DFT results

## tungsten aluminum boride MAB phase
LDA results
computed E$_{g}$: 0.0 eV

## cubic boron arsenide [F$\bar{4}$3m, no. 216], (111) biaxial strain, ε = +1.2%
GW (G0W0@PBEsol) results
computed E$_{g}$: 1.7 eV
experiment: unstrained BAs (F-43m): band gap = 1.8 eV (approximate value)

## zinc oxide [F$\bar{4}$3m, no. 216]
GW (G0W0@PBE) results
computed E$_{g}$: 1.8 eV
experiment: band gap = 3.27 eV (zinc blende)

## GaBP$_{2}$ [P3m1, no. 156], (0001) biaxial strain, ε = +2.4%
HSE06@PBE results
computed E$_{g}$: 1.3 eV

## β-gallium nitride
PBE results
computed E$_{g}$: 1.5 eV
experiment: band gap = 3.23 eV (cubic, 300 K)

## AlB2-type scandium diboride [P6/mmm, no. 191], under 10 GPa
LDA results
computed E$_{g}$: 0.0 eV
experiment: ScB2 (P6/mmm) at ambient pressure: band gap = 0 eV (a metal, no gap)

## Li2AuGa [F-43m]
optB88-vdW results
computed E$_{g}$: 0.0 eV

## Mo$_{2}$Zr Laves phase, under 10 GPa
r²SCAN results
computed E$_{g}$: 0.0 eV
experiment: Mo2Zr (Laves, Fd-3m) at ambient pressure: band gap = 0 eV (a metal, no gap)

## cubic boron phosphide, +1.12% [110]/[001] shear strain
HSEsol results
computed E$_{g}$: 1.9 eV
experiment: unstrained BP (F-43m): band gap = 2.0 eV (298 K)

## AgCd [Pm-3m], at 3 GPa
WC results
computed E$_{g}$: 0.0 eV
experiment: AgCd (Pm-3m) at ambient pressure: band gap = 0 eV (metallic, no gap)

## LiBSiO$_{4}$ [I$\bar{4}$, no. 82], under 5 GPa
LDA results
computed E$_{g}$: 6.7 eV

## antifluorite Na2Se [Fm-3m], +1% biaxial strain in the (111) plane
RPBE results
computed E$_{g}$: 2.1 eV

## tetragonal barium peroxide [I4/mmm, no. 139], (001) biaxial strain, ε = -2.4%
PBE0@PBE results
computed E$_{g}$: 4.8 eV

## ordered Ga$_{0.5}$Al$_{0.5}$N [R3m, no. 160], under 3 GPa
PBEsol+SOC results
computed E$_{g}$: 2.9 eV

## beta-cristobalite-type germanium dioxide [I$\bar{4}$2d, no. 122]
PBEsol results
computed E$_{g}$: 3.8 eV
experiment: GeO2 (rutile, P42/mnm): band gap = 4.68 eV (10 K, optical absorption)

## diamond-cubic germanium, under 1.5 GPa
MS2 results
computed E$_{g}$: 0.5 eV

## indium aluminum arsenide (InAl$_{2}$As$_{3}$) [P3m1, no. 156]
LDA results
computed E$_{g}$: 0.9 eV

## rutile zinc fluoride, under 9 GPa
LDA results
computed E$_{g}$: 3.5 eV
experiment: ZnF2 (P42/mnm) at ambient pressure: band gap = 7.0 eV

## copper aluminum oxide [R$\bar{3}$m, no. 166]
PBEsol results
computed E$_{g}$: 0.4 eV

## RuCuNb2 [P4/mmm]
WC results
computed E$_{g}$: 0.0 eV

## sodium indium selenide (NaInSe$_{2}$) [R$\bar{3}$m, no. 166], under 4 GPa
HSE06@PBE results
computed E$_{g}$: 1.8 eV

## 2H delafossite silver indium oxide
WC results
computed E$_{g}$: 0.2 eV
experiment: AgInO2 (3-layer polytype, R-3m): band gap = 2.05 eV (powder, diffuse reflectance)

## RbO3Br [R3m]
optB88-vdW results
computed E$_{g}$: 3.5 eV

## wurtzite AlP [P63mc]
HSE06 results
computed E$_{g}$: 2.7 eV
experiment: AlP (phase not stated): band gap = 2.45 eV (approximate)